DFT results

Formula, Space group, System, measured, Theory, Result
N3NbTh2, "Immm, orthorhombic", -, -, r2SCAN+rVV10, mean atomic volume 15.5 Å^3/atom
P5Sr, "P2_1/m, monoclinic", -, -, "r2SCAN, from the elastic constants", polycrystalline P-wave velocity VP 4.79 km s⁻¹; polycrystalline transverse sound velocity 2.77 km s⁻¹; θD from the elastic constants Cij 308 K
Br3HS3Zr2, "Cm, monoclinic", -, -, r2SCAN+rVV10, mean atomic volume 24.9 Å^3/atom
BeSnN2, Pna21, -, -, DFT (r2SCAN), total magnetic moment per atom 0.00 μB/atom
BiPS2Se2, "P-1, triclinic", -, -, hybrid DFT (HSE06), calculated band gap 2.20 eV
HLiO2Sn, "Pmn2_1, orthorhombic", -, -, optB86b-vdW, total magnetic moment per atom 0.00 μB/atom
AsLaNNi, "P4/nmm, tetragonal", -, -, DFT (r2SCAN), E_hull (compound itself excluded from the hull) -28 meV per atom; DOS at the Fermi level 0.33 per eV per atom
As4CuGaSi2, "I-42m, tetragonal", temperature: 300, -, Boltzmann equation in r2SCAN, "isotropic average of the lattice thermal conductivity at 300 K at the r2SCAN level 30.3 W m-1 K-1; lattice thermal conductivity along the least conductive direction at 300 K (BTE, r2SCAN) 23.99 W m-1 K-1; κL anisotropy (max/min) at 300 K from the r²SCAN phonon BTE 1.39; mean fractional phonon linewidth at T = 300 K from r²SCAN Boltzmann transport calculations 0.5 %; coherence fraction κC/(κP + κC) at 300 K from r2SCAN BTE calculations 0.0 %"
Cd2LiPd, "Fm-3m, cubic", "wavelength: 633, thickness: 10", -, DFT (PBEsol), b* component in CIE L*a*b* color space 29; chroma in the L*a*b* color space 30; α_sol (flat surface) 20 %; light transmittance τv of a layer of thickness 10 nm under daylight illumination 60 %; width of the photon-energy range with indefinite permittivity 0.00 eV; polarization contrast in reflectance at 633 nm 0 points
K2Nb2WO9, P3m1, -, -, DFT (r2SCAN), total magnetic moment per atom 0.00 μB/atom
CdF3Tl fluoroperovskite, "Pm-3m, cubic", -, -, hybrid DFT (HSE06), E_f -2.11 eV atom⁻¹
BNa2O3Tl, "P2_1/m, monoclinic", -, -, DFT (r2SCAN), density 5.41 g cm⁻³; cohesive energy Ec 4.61 eV atom⁻¹
CaP2Zn2, "P-3m1, trigonal", -, volume 19.31 Å³/atom (diffraction), DFT (r2SCAN), mean atomic volume 19.0 Å^3/atom
GeSi2O6, C2, -, -, "r2SCAN, of the electrons alone", refractive index 1.595; optical anisotropy Δn 0.018
CuLiP2Th, "Pnma, orthorhombic", -, -, DFT (LDA), E_f -0.93 eV atom⁻¹
MgAg7, P4/mmm, -, -, "phonons alone in PBEsol, at 300 K", electronic mean free path ℓ at T = 300 K 37.8 nm
C4ErNb3, "P2/c, monoclinic", -, -, DFT (r2SCAN), density 8.53 g cm⁻³; E_hull (compound itself excluded from the hull) 10 meV per atom; DOS at the Fermi level 0.32 per eV per atom
HgLi2, "P6/mmm, hexagonal", -, -, DFT (r2SCAN), "width of the photon-energy range with indefinite permittivity 0.26 eV; chroma in the L*a*b* color space 1; color coordinate L* 94; a* (+ red, − green) 0.00; b* component in CIE L*a*b* color space 1; lowest plasma energy Ep over electric-field directions 6.61 eV"
MoO5Ra2, "Pna2_1, orthorhombic", -, -, DFT (r2SCAN), mean atomic volume 16.6 Å^3/atom
O3-CoLiO2, -, -, -, "r2SCAN, of the electrons alone, at long wavelengths", refractive index 2.449; optical anisotropy Δn 0.697
FeGa6Mo, "Pmn2_1, orthorhombic", -, -, DFT (r2SCAN), E_f -0.05 eV atom⁻¹
F3Sb, "C2/c, monoclinic", -, "F3Sb (Ama2): density 4.38 g/cm³, cohesive energy 3.66 eV per atom (heats of formation)", r2SCAN+rVV10, density 4.25 g cm⁻³; E_hull (compound itself excluded from the hull) 38 meV per atom; cohesive energy Ec 3.84 eV atom⁻¹
Mg2Cd, I4/mmm, -, -, DFT (r2SCAN), density 4.13 g cm⁻³; E_hull (compound itself excluded from the hull) 37 meV per atom; cohesive energy Ec 1.55 eV atom⁻¹; DOS at the Fermi level 0.33 per eV per atom
CuRbS4, "C2/c, monoclinic", -, -, hybrid DFT (HSE06), calculated band gap 2.21 eV